At the DFT (r2SCAN) level, a neutral interstitial He atom in Br$_{2}$IZr [Cmcm, No. 63] (32 atoms/cell) (remark: doubtful: the cells may differ in a second way, such as a distortion that only some of them made, so their differences needn't come from the stated change) shows a DOS near E$_{F}$ (about ±0.4 eV) of 0.505 states/eV per atom.
At the DFT (LDA) level, Al$_{2}$IrV [Fm$\bar{3}$m, No. 225] shows a minimum optical phonon frequency ω$_{min}$ at the Γ point (imaginary modes negative) of 168.9 cm⁻¹.
At the hybrid DFT (HSE06) level, W substituting for Zr in ZrIr2Pd [P4/mmm] (1 in 8) shows a substitution energy E$_{sub}$ of 2.34 eV.
At the HSE06+D3(BJ) level, a neutral interstitial O atom in ordered Hf$_{0.75}$Ti$_{0.25}$SSe [P$\bar{3}$m1, No. 164] (36 atoms/cell) shows a calculated max. energy gap near E$_{F}$ of 0.282 eV and a calculated energy of the lowest unoccupied state relative to the highest occupied state of 0.282 eV.
According to optB88-vdW, Pb at the vanadium position (14-fold site) in ordered Ta$_{1.5}$Nb$_{0.5}$V$_{3}$Si$_{3}$ [Amm2, No. 38] (8.33% Pb substitution) has a DOS near E$_{F}$ (about ±0.4 eV) of 0.734 states/eV per atom.
At the DFT (PBEsol) level, the CdO$_{3}$Pb (10$\bar{1}$1) surface [R$\bar{3}$, No. 148] (9.3 Å thin film) shows an E$_{vac}$ − E$_{VBM}$ of 6.51 eV.
At the r²SCAN+D3(BJ) level, an ultrathin sheet of PdS$_{4}$Sn [P2/m, No. 10] (2-layer slab) shows a calculated E$_{g}$^dir of 1.166 eV.
According to DFT (PBEsol), AgAlSe$_{2}$ [P3m1, No. 156] has a volume of 20.9 Å³/atom. In experiments on AgAlSe2 (I-42d), the volume is 23.83 Å³/atom (diffraction).
At the LDA (VWN) level, a neutral Zn-on-Y antisite in Ga$_{2}$YZn [P4/mmm, No. 123] (32 atoms/cell) shows a DOS near E$_{F}$ (about ±0.4 eV) of 0.418 states/eV per atom.
According to HSE06+SOC, AlGaS$_{3}$ [R32, No. 155] has a calculated max. energy gap near E$_{F}$ of 2.329 eV and a calculated energy of the lowest unoccupied state relative to the highest occupied state of 2.329 eV.
According to hybrid DFT (HSE06), the Bi$_{2}$S$_{3}$ (0001) surface [R$\bar{3}$c, No. 167] (6.2 Å thin film) has a calculated E$_{g}$^dir of 1.709 eV. Experiment gives Bi2S3 (Pnma) a smallest direct gap of 1.7 eV (electrodeposited film).
According to DFT (PBEsol), NiRuSi$_{2}$Ta$_{2}$ [R3m, No. 160] has an electron effective mass m* of 0.23 m0.
At the hybrid DFT (HSE06) level, a neutral In-on-Y antisite in CuIn$_{5}$Y [P4/mmm, No. 123] (28 atoms/cell) shows a DOS near E$_{F}$ (about ±0.4 eV) of 0.372 states/eV per atom.
According to DFT (PBEsol), BaCl$_{2}$O$_{6}$ [Fdd2, No. 43] has a calculated E$_{g}$^dir of 5.358 eV.
According to hybrid DFT (HSE06), In2S3 [Fddd] has a calculated E$_{g}$^dir of 1.988 eV. Experiment gives In2S3 (β, I41/amd) a smallest direct gap of 2.03 eV (300 K, optical).
At the vdW-DF3-opt1 level, the ordered In$_{0.5}$Al$_{0.5}$Bi (110) surface [I$\bar{4}$2d, No. 122] (9.3 Å thin film) shows an electron affinity (EA) of 4.03 eV.